Simulation summary

| formula | space group | system | functional | remark | result | experiment |
|---|---|---|---|---|---|---|
| Mo3Co3Al2 | R32 | at 8 GPa | r²SCAN | - | volume per atom 13 Å³ per atom | - |
| InRh2NiC | P4/mmm | - | MACE-MPA-0 (machine-learned potential) | - | elastic stiffness constant C$_{44}$ 65.38 GPa; Voigt-Reuss-Hill Poisson ratio ν$_{VRH}$ 0.337; v$_{L}$ (polycrystal) 5.492 km/s; polycrystalline transverse sound velocity 2.722 km/s; Θ$_{D}$ (elastic) 386.7 K | - |
| Zr$_{3}$C | C2/m, monoclinic | - | HISS | - | volume per atom 19 Å³ per atom | - |
| Rb2AgNbO4 | I-42m | - | sX-LDA | - | theoretical bandgap energy 3.3 eV | - |
| SnZnSe$_{2}$ | P6$_{3}$mc, hexagonal | - | optB88-vdW | - | formation energy -0.5 eV per atom | - |
| Sn$_{2}$PbSi$_{5}$ | Cm, monoclinic | - | LDA | - | bulk modulus B 69 GPa | - |
| KLiTe | P-6m2, hexagonal | - | SevenNet-0 (machine-learned potential) | - | lowest zone-centre optic mode frequency (negative when imaginary) 79.27 1/cm | - |
| ZnRhIn2 | P4/mmm | - | GGA-PBEsol | - | DOS near E$_{F}$ (about ±0.2 eV) 0.347 states/eV per atom; average Fermi velocity 6.734 10⁵ m/s; elastic stiffness constant C$_{11}$ 138.6 GPa; elastic stiffness constant C$_{12}$ 78.76 GPa; elastic stiffness constant C$_{13}$ 106.0 GPa; elastic stiffness constant C$_{33}$ 146.3 GPa | - |
| magnesium monosulfide | P4$_{2}$/mnm, tetragonal | - | r²SCAN+D3(BJ) | - | volume per atom 23 Å³ per atom | MgS (Fm-3m): volume 17.61 Å³/atom (diffraction) |
| Mg$_{4}$Pt$_{2}$GaSi | P-6m2, hexagonal | - | r²SCAN | - | volume per atom 17 Å³ per atom | - |
| YTi$_{2}$Al$_{4}$ | I4/mmm, tetragonal | - | TPSS | - | theoretical bandgap energy 0.0 eV | - |
| WNb$_{6}$Pd | I4/mmm, tetragonal | - | GGA-PBEsol | - | DOS near E$_{F}$ (about ±0.2 eV) 0.762 states/eV per atom; G$_{Hill}$ 67.29 GPa; Hill-averaged Young's modulus 182.1 GPa; elastic stiffness constant C$_{11}$ 308.5 GPa; elastic stiffness constant C$_{12}$ 163.1 GPa; elastic stiffness constant C$_{13}$ 153.1 GPa | - |
| KRbNa$_{2}$ZrTe$_{4}$ | P2, monoclinic | - | r²SCAN | - | hole conductivity effective mass (directional harmonic mean) 0.999 m0 | - |
| CaY$_{2}$InS | P4/mmm, tetragonal | - | GGA-PBEsol | - | crystal density 4.458 g cm⁻³; mean nearest-neighbour distance 2.783 Å; lattice parameter a 5.143 Å; lattice constant c 5.138 Å; avg. NN distance at the Y site (2 neighbors) 2.571 Å | - |
| ZrV$_{2}$C$_{2}$ | Immm, orthorhombic | on the lattice of TiV2C2 | HSE06 | without LO-TO splitting | highest phonon wavenumber at q = 0 (without LO–TO splitting) 770 1/cm | - |
| NbCo$_{2}$Al$_{3}$ | P4/mmm, tetragonal | - | AM05 | - | DOS near E$_{F}$ (about ±0.4 eV) 0.536 states/eV per atom | - |
| HfSnO$_{4}$ | Cmmm, orthorhombic | at 7.5 GPa | r²SCAN | - | lattice parameter a 6.682 Å; b 6.735 Å; lattice constant c 3.176 Å; crystal density 8.392 g cm⁻³; mean nearest-neighbour distance 2.045 Å; shortest bond length from O to its first coordination sphere 2.035 Å | - |
| Si$_{3}$N$_{2}$O$_{3}$ | Cmcm, orthorhombic | - | GGA-PBEsol | - | lowest zone-centre optic mode frequency (negative when imaginary) -61.26 1/cm; mean high-frequency relative permittivity 4.035; orientationally averaged refractive index in the long-wavelength limit 2.009 | - |
| zinc orthosilicate-II | - | - | HSE06 | - | theoretical direct band gap 4.787 eV | Zn2SiO4 (willemite, R-3): band gap 5.4 eV |
| Zn$_{3}$S$_{2}$Te | P3m1, trigonal | - | PET-MAD-S 1.6 (machine-learned potential) | without LO-TO splitting | highest phonon wavenumber at q = 0 (without LO–TO splitting) 332 1/cm | - |
| Sb$_{2}$S$_{2}$Te | Cm, monoclinic | - | r²SCAN+D3(BJ) | - | maximum zone-centre phonon frequency ω$_{max}$ of the modelled cell 252.5 1/cm | - |
| strontium zincate | Cmcm, orthorhombic | on the lattice of BaZnO2 | HSE06 | - | theoretical direct band gap 3.151 eV | SrZnO2 (Pnma): band gap 3.95 eV (nanostructure, optical absorption edge) |
| As2SO | P-1 | - | r²SCAN+D3(BJ) | - | formation energy -0.4 eV per atom | - |
| NbZn2 | I4/mmm | - | GGA-PBEsol | - | polycrystalline transverse sound velocity 2.817 km/s; Θ$_{D}$ (elastic) 381.1 K | - |